TlScS2 (space group P3m1), (10-13) surface by r2SCAN+rVV10 → surface energy 0.42 J/m²
Ce:{Ca8Lu4}[Hf8](Al12)O48 by DFT (PBEsol) → lattice constant of the host 12.351 Å
AgIn5S8 (space group F-43m) by r2SCAN+rVV10 → volume 22.7 Å³ per atom
orthorhombic CsBa4Pt4Au (space group Cmc21), (010) surface by DFT (PBE) → surface energy 0.13 J/m²
Ge: germanium with 1 B, 1 C and 1 H added, and 2 Ge removed, structure 4c8682 by PBEsol → energy from the start 0.22 eV
LaNi4B (space group P6/mmm) by DFT (r2SCAN) → volume 12.9 Å³ per atom [measured: volume 13.90 Å³/atom (diffraction)]
CsYCdSe3 (space group Cmcm) by hybrid DFT (HSE06) → calculated band gap 3.11 eV [measured: optical gap 2.54 eV (for light along the 11.1 Å axis, at an unstated temperature, by optical absorption, on a single crystal)]
tetragonal BaLu2In3 (space group I4/mmm) by DFT (PBE) → energy of formation -0.28 eV per atom